Simulation summary

Compound & Space group & System & Method & Remark & Result & experiment \\
\hline
barium lanthanum indate (BaLaInO$_4$) & I4mm, #107 & - & SevenNet-0 (machine-learned potential) & - & min. optical phonon freq. at Γ (imag. as negative) -106.7 cm⁻¹ & - \\
LiAuTe & Fddd, #70 & - & MACE-MPA-0 (machine-learned potential) & - & G$_H$ 7.12 GPa; E$_{Hill}$ 19.59 GPa; Hill-averaged Poisson ratio 0.376; speed of sound (longitudinal, polycrystalline) 2.287 km/s; transverse elastic wave velocity in the polycrystal 1.020 km/s; Debye temperature derived from elastic moduli 114.5 K & - \\
CdAl & R$\bar{3}$m, #166 & - & optB88-vdW & - & average volume per atom 20.8 Å³/atom & - \\
BeGeP$_2$ & P3m1, #156 & - & PET-OMAD-S (machine-learned potential) & - & ΔE$_f$ -0.20 eV per atom & - \\
Cu2GaAlS4 & I-4 & - & DFT-PBE & - & average volume per atom 18.9 Å³/atom & - \\
calcite-type manganese carbonate & - & biaxial ε$_∥$ = +2%, (10$\bar{1}$0) plane & DFT (r2SCAN) & - & total magnetic moment per atom 0.00 μB/atom & - \\
NiRu & P4/mmm, #123 & - & DFT-PBE & - & ΔE$_f$ 0.16 eV per atom & - \\
Sc$_2$V$_2$GeSi & P4mm, #99 & - & DFT-PBEsol & - & average volume per atom 16.4 Å³/atom & - \\
BaPbZr$_2$O$_6$ & P4/mmm, #123 & biaxial ε$_∥$ = -1%, (001) plane & DFT-PBE & - & average volume per atom 14.7 Å³/atom & - \\
SiGe & I$\bar{4}$m2, #119 & - & DFT-PBEsol & - & bulk elastic modulus 81 GPa & - \\
zirconium germanate (ZrGeO$_4$) & Cmmm, #65 & - & DFT-PBEsol & - & hole effective mass (harmonic mean over directions) 1.697 m_e; G$_H$ 109.6 GPa; E$_{Hill}$ 282.6 GPa; Hill-averaged Poisson ratio 0.289; speed of sound (longitudinal, polycrystalline) 8.064 km/s & - \\
In$_2$Al$_2$S$_3$Se & Pm, #6 & - & GLLB-SC & doubtful & electron effective mass 0.43 m_e & - \\
NaSr$_3$BiO$_6$ & R$\bar{3}$c, #167 & - & DFT-PBE & doubtful & hole effective mass (harmonic mean over directions) 2.412 m_e & - \\
RhIrAl$_2$ & P4/mmm, #123 & - & DFT-PBE & - & Debye temperature derived from elastic moduli 418.7 K & - \\
Ba$_2$SrZr$_2$SnO$_9$ & P3m1, #156 & biaxial ε$_∥$ = +2%, (0001) plane & DFT-PBE & - & a-axis lattice constant 6.055 Å; c lattice constant 7.165 Å; D$_{calc}$ 5.893 g cm⁻³; average distance from each atom to its closest neighbor 2.277 Å; smallest first-neighbour distance of strontium 2.903 Å; longest center-to-vertex distance in the Sr coordination polyhedron 3.028 Å & - \\
boron nitride (BN) & P$\bar{6}$m2, #187 & - & PET-OMAD-S (machine-learned potential) & - & average volume per atom 5.8 Å³/atom & BN (F-43m): volume = 5.91 Å³/atom (diffraction) \\